[HLE17] MnCoAl2 in P4/mmm, No. 123: density of states within about 0.2 eV of the Fermi level = 0.533 states/eV per atom, mean Fermi velocity = 4.631 10⁵ m/s, spin polarisation near the Fermi level = -25.43 %, largest spin moment on one atom = 3.204 μB
[PBE+U] Gd3Si2P4 in C2/c: net moment = 2.43 μB/atom
[HSE06] Hf5ZrMnMg5 in Imm2, No. 44: density of states within about 0.4 eV of the Fermi level = 0.459 states/eV per atom
[LDA] ZrSnPtSe6 in P3m1: density of states within about 0.2 eV of the Fermi level = 0.177 states/eV per atom
[rMS-RPBEl] Mn2RuAuSb2 in P-4m2, No. 115: net moment = 1.29 μB/atom
[PET-OMat-S (machine-learned potential)] In2Ga3AlAs6 in P1, No. 1: volume = 25.6 Å³/atom
[PBEsol] In2Ga3P4As in Cm, No. 8, at 6 GPa: hole mass (harmonic mean over directions) = 0.196 m_e
[PBEsol] Li2NiBr5 in Cm, No. 8, under biaxial strain of +1.6% in the (010) plane: longest distance from Li to its first shell of neighbours = 2.661 Å, strain normal to the (010) plane = -2.161 %
[r²SCAN] Zr3Ni4Ge4 in Immm, No. 71, under biaxial strain of -2.4% in the (001) plane: longest distance from Ge to its first shell of neighbours = 2.852 Å, strain normal to the (001) plane = 1.675 %
[LDA] CrPt6Cu in Fm-3m, No. 225, at 4 GPa: calculated band gap = 0.00 eV
[mBEEF] Ti2MoAl3 in Cmmm, No. 65: density of states within about 0.2 eV of the Fermi level = 0.679 states/eV per atom
[PBEsol] Cu2MnAlO4 in P-3m1 (remark: doubtful): volume = 9.9 Å³/atom
[PBEsol] Cu2GeTe3 in Immm: volume = 21.3 Å³/atom
[HSE06] ordered Hf0.2Zr0.8Zn in P4/mmm, No. 123 (remark: without LO-TO splitting): top optical phonon = 199 cm-1
[AM05] cubic perovskite potassium niobate: volume = 13.0 Å³/atom; vs measured: KNbO3 (P4mm): volume = 12.98 Å³/atom (diffraction)
[r2SCAN+rVV10] Ge3Cl4Br2 in P-3m1, No. 164: volume = 26.5 Å³/atom